crystal	symmetry	system	theory	atomic volume [Å³/atom]	measured
orthorhombic Pd3AuCu4 intermetallic	Pmm2, #25	[001] axis strained uniaxially by -2%	PET-OMat-S (machine-learned potential)	13.9	-
tetragonal gold thallium selenide (AuTlSe2)	I-4m2, #119	-	LDA	23.6	-
rhombohedral Al2 Se2 Te1	R-3m, #166	-	PBE+D3	23.6	-
w-AlN	-	-	MS2	10.4	volume 10.43 Å³/atom (diffraction)
CdHg2Se3	P3m1	-	GGA-PBEsol	28.7	-
orthorhombic C1 O4 Si1	C2221, #20	-	SevenNet-l3i5 (machine-learned potential)	10.8	-
SrTiO3	P4mm	-	MACE-MPA-0+D3(BJ) (machine-learned potential)	12.1	SrTiO3 (Pm-3m): volume 11.85 Å³/atom (diffraction)
Li2PNO2	Cmc21	+2% biaxial strain in the (010) plane	revPBE+D3(BJ)	9.7	-
monoclinic indium gallium aluminum nitride (In2GaAlN4)	Pm, #6	-	r²SCAN	13.1	-
cubic zirconium ruthenium carbide (ZrRu3C)	Pm-3m, #221	at a pressure of 4 GPa	PET-OMat-S (machine-learned potential)	13.5	-
GaAl2As3	P3m1	+2% biaxial strain in the (11-20) plane	GGA-PBEsol	23.6	-
trigonal ordered GaSe0.5S0.5	P3m1, #156	[1-100] axis strained uniaxially by +1%	PBE+D3(BJ)	23.2	-